Simulation summary

DFT (PBEsol) predicts that chalcopyrite ZnSiAs2 (I-42d) (at 0.5 GPa) (remark: without LO-TO splitting) has a highest zone-center phonon of 392 cm⁻¹.
DFT (r2SCAN) predicts that delafossite copper indium oxide (+3.6% shear strain between [11-20] and [1-100]) (remark: without LO-TO splitting) has a highest zone-center phonon of 672 cm⁻¹. In experiments on unstrained CuInO2 (3-layer polytype, R-3m), the highest zone-centre phonon is 678 cm⁻¹ (powder, Raman).
DFT (PBEsol) gives hexagonal zinc telluride (P63mc, No. 186) (+2.4% biaxial strain in the (10-10) plane) (remark: without LO-TO splitting) a highest zone-center phonon of 177 cm⁻¹. Experiment gives unstrained ZnTe (zinc blende, F-43m) a highest zone-centre phonon of 177 cm⁻¹ (single crystal, 300 K, off-resonance Raman).
hybrid DFT (HSE06) predicts that hexagonal ScPt2Zn3 (P6/mmm, No. 191) (-0.5% biaxial strain in the (0001) plane) (remark: without LO-TO splitting) has a highest zone-center phonon of 295 cm⁻¹.
DFT (r2SCAN) gives InAl3Sb2As2 (Cm) (-1.6% biaxial strain in the (010) plane) (remark: without LO-TO splitting) a highest zone-center phonon of 367 cm⁻¹.
DFT (PBEsol) predicts that BeZn3S4 (P-43m) (remark: without LO-TO splitting) has a highest zone-center phonon of 510 cm⁻¹.
DFT (PBEsol) predicts that orthorhombic Ta3W2Ru (Cmm2, No. 35) (remark: without LO-TO splitting) has a highest zone-center phonon of 211 cm⁻¹.
hybrid DFT (HSE06) gives orthorhombic Ca2ZnNi2 (Immm, No. 71) (on the lattice of Ca2MgNi2) (remark: without LO-TO splitting) a highest zone-center phonon of 206 cm⁻¹.
MACE-MPA-0 (machine-learned potential) predicts that tetragonal WPtNi (I4mm, No. 107) (remark: without LO-TO splitting) has a highest zone-center phonon of 214 cm⁻¹.
hybrid DFT (HSE06) gives L12 PtAu3 (Pm-3m) (remark: without LO-TO splitting) a highest zone-center phonon of 154 cm⁻¹.
DFT (r2SCAN) predicts that rhombohedral ZnAl2HfO6 (R3, No. 146) (remark: without LO-TO splitting) has a highest zone-center phonon of 716 cm⁻¹.
DFT (r2SCAN) gives HfSi3C4 (R3m) (remark: without LO-TO splitting) a highest zone-center phonon of 889 cm⁻¹.